Crystal & Space group & System & Functional & Result & measured \\
\hline
lithium fluoride & - & - & r2SCAN & calculated VBM–CBM gap 10.67 eV & band gap = 14.4 eV \\
silicon-XII & - & under uniaxial strain of +1% in the [0001] direction & PET-OMAD-S (machine-learned potential) & V/N 17.7 Å³/atom & unstrained Si (Fd-3m): volume = 20.02 Å³/atom (diffraction) \\
Pt$_{3}$PdGeSi$_{3}$ & Pm, no. 6 & under biaxial strain of +3% in the (100) plane & r2SCAN & calculated VBM–CBM gap 0.00 eV & - \\
indium monoselenide & I4/mcm, no. 140 & - & LAK & calculated VBM–CBM gap 0.76 eV & InSe (phase not stated): band gap = 1.2 eV \\
Sr$_{4}$Cd$_{4}$Pb$_{3}$Te$_{3}$ & Cm, no. 8 & under biaxial strain of -4.5% in the (001) plane & PBE & a 16.62 Å; lattice parameter b 4.309 Å; cell length c 14.68 Å; mass density 6.563 g/cc; mean NN distance 3.085 Å; minimum first-shell coordination distance d$_{min}$ of Pb 2.921 Å & - \\
BaFe2P2O8 & P-1 & +2.4% uniaxial strain along [010] & HSEsol & magnetic moment per atom 0.62 Bohr magnetons per atom & - \\
Ta$_{4}$NiAl$_{11}$ & C222, no. 21 & under biaxial strain of -1% in the (001) plane & LDA & V/N 14.8 Å³/atom & - \\
CrVP$_{2}$ & Imm2, no. 44 & - & PBEsol & density of states within about 0.2 eV of the Fermi energy 0.596 states/eV per atom; ⟨v$_{F}$⟩ 2.954 10⁵ m/s & - \\